Computed values

We ran r2SCAN+rVV10 on LiAgB2O4 (P-1) and found that its shear modulus G is 26 GPa and its Young's modulus is 70 GPa. We ran r2SCAN on cubic VFe2Be (Fm-3m) and found that its shear modulus G is 117 GPa and its Young's modulus is 298 GPa. When thortveitite-type Mg2As2O7 is calculated with r2SCAN+rVV10, the shear modulus G is 58 GPa and the Young's modulus is 149 GPa. When rhombohedral NiCoO2 (R-3m) is calculated with r2SCAN, the shear modulus G is 83 GPa and the Young's modulus is 220 GPa. When tetragonal ZrVSi (P4/nmm) is calculated with PBE, the shear modulus G is 66 GPa and the Young's modulus is 173 GPa. We ran PBE on KNa5O3 (P21/m) and found that its shear modulus G is 18 GPa and its Young's modulus is 43 GPa. When BaOs2P2 (I4/mmm) is calculated with PBE, the shear modulus G is 47.8 GPa and the Young's modulus is 123 GPa. When tetragonal Bi2ZnO2Cl4 (P-4m2) is calculated with r2SCAN+rVV10, the shear modulus G is 24 GPa and the Young's modulus is 59 GPa. When Pt7Sb (Fm-3m) is calculated with r2SCAN, the shear modulus G is 33 GPa and the Young's modulus is 95 GPa. We ran r2SCAN+rVV10 on TlNi2Se2 (I4/mmm) (no spin) and found that its shear modulus G is 15.9 GPa and its Young's modulus is 43.2 GPa. When hexagonal Ta4AlC3 (P6_3/mmc) is calculated with r2SCAN, the shear modulus G is 158 GPa and the Young's modulus is 391 GPa. Experimentally, it has a shear modulus of 132 GPa and a Young's modulus of 324 GPa. When tetragonal LaZnPO (P4/nmm) is calculated with r2SCAN+rVV10, the shear modulus G is 48 GPa and the Young's modulus is 120 GPa. When orthorhombic PtCuSi (Pnma) is calculated with r2SCAN, the shear modulus G is 25.5 GPa and the Young's modulus is 73 GPa. When tetragonal RbAlGe3O8 (P4_2/m) is calculated with r2SCAN+rVV10, the shear modulus G is 85 GPa and the Young's modulus is 220 GPa. We ran r2SCAN+rVV10 on rhombohedral Tl2S (R-3m) and found that its shear modulus G is 9 GPa and its Young's modulus is 24 GPa. We ran r2SCAN on cubic LaAuSn (F-43m) (no spin) and found that its shear modulus G is 30 GPa and its Young's modulus is 80 GPa. We ran r2SCAN+rVV10 on trigonal K3Au3Bi2 (P-3m1) and found that its shear modulus G is 5 GPa and its Young's modulus is 13 GPa. We ran r2SCAN on orthorhombic IrAsTe (Pca2_1) and found that its shear modulus G is 101 GPa and its Young's modulus is 248 GPa. When trigonal BaYbMg4P4 (P-3m1) is calculated with r2SCAN, the shear modulus G is 44 GPa and the Young's modulus is 106 GPa. We ran PBE on Ta6SnSb (Pm-3) and found that its shear modulus G is 63 GPa and its Young's modulus is 169 GPa. When orthorhombic NbCoSi (Pnma) is calculated with r2SCAN, the shear modulus G is 140.9 GPa and the Young's modulus is 352 GPa. When BaIrPtGe2 (P4/nmm) is calculated with r2SCAN, the shear modulus G is 33 GPa and the Young's modulus is 85 GPa. When LiIrTe2 (P-3m1) is calculated with r2SCAN, the shear modulus G is 36 GPa and the Young's modulus is 88 GPa. When orthorhombic Li2Y3CuGe3 (Amm2) is calculated with r2SCAN, the shear modulus G is 55.8 GPa and the Young's modulus is 133 GPa. When TlLaCu2O4 (P4/mmm) is calculated with r2SCAN+rVV10, the shear modulus G is 48 GPa and the Young's modulus is 126 GPa. We ran r2SCAN on tetragonal ScFe2Si2 (I4/mmm) (no spin) and found that its shear modulus G is 77.8 GPa and its Young's modulus is 202 GPa. We ran r2SCAN on orthorhombic CaPtIn2 (Cmcm) and found that its shear modulus G is 33 GPa and its Young's modulus is 87 GPa. We ran r2SCAN on ReBe22 (Fd-3m) and found that its shear modulus G is 163 GPa and its Young's modulus is 353 GPa. We ran r2SCAN on Sc4Ir7As6 (Im-3m) and found that its shear modulus G is 65 GPa and its Young's modulus is 176 GPa. We ran r2SCAN on cubic double perovskite Ba2ZnUO6 and found that its shear modulus G is 50 GPa and its Young's modulus is 133 GPa. We ran r2SCAN+rVV10 on orthorhombic BaHgTe2 (Pnma) and found that its shear modulus G is 12 GPa and its Young's modulus is 32 GPa. When tetragonal WCrReP (I-42m) is calculated with r2SCAN, the shear modulus G is 116 GPa and the Young's modulus is 303 GPa.